First-principles data

C1 N1 Nb1 Ti1 (Pmm2)
functional: MACE-MPA-0 (machine-learned potential)
bulk modulus: 275 GPa

NbP (niobium phosphide) (P-6m2)
functional: DFT-PBEsol
bulk modulus: 200 GPa
experimental value: NbP (I41md): bulk modulus 207 GPa (synchrotron XRD in a diamond anvil cell)

InGaSb2 (P4/mmm)
functional: DFT-PBE
bulk modulus: 50 GPa

beta-Li3Sb, uniaxial [111] strain of -1.5%
functional: DFT-PBEsol
bulk modulus: 36 GPa

Nb-W compound NbW3 (Fm-3m)
functional: DFT-PBEsol
bulk modulus: 290 GPa

Hf1 Se1 Si1 (P4/nmm)
functional: DFT-PBEsol
bulk modulus: 123 GPa

L12 Pt3Sn, at a pressure of 9 GPa
functional: PET-OMAD-S (machine-learned potential)
bulk modulus: 252 GPa

Ga2PSb (P3m1)
functional: DFT-PBEsol
bulk modulus: 63 GPa

tetragonal TlInSe2 (I4/mcm)
functional: DFT-PBEsol
bulk modulus: 30 GPa

GeSi3 (P-4m2)
functional: DFT-PBEsol
bulk modulus: 88 GPa

L10 TiGa (P4/mmm)
functional: DFT (r2SCAN)
bulk modulus: 127 GPa

ZnO (F-43m)
functional: DFT-PBEsol
bulk modulus: 147 GPa
experimental value: ZnO (hexagonal, P63mc): bulk modulus 143 GPa (293 K, polycrystal average from single-crystal data)